Calculated properties

hexagonal CaCdAsH [P63mc], +1.5% uniaxial strain along [11-20] by optB88-vdW -> volume per atom 20.8 Å3/atom
ceria (CeO2) [Fm-3m], -1.5% uniaxial strain along [001] by revTPSS -> volume per atom 13.3 Å3/atom; vs experiment: unstrained CeO2 (Fm-3m): volume 13.18 Å³/atom (298 K, diffraction)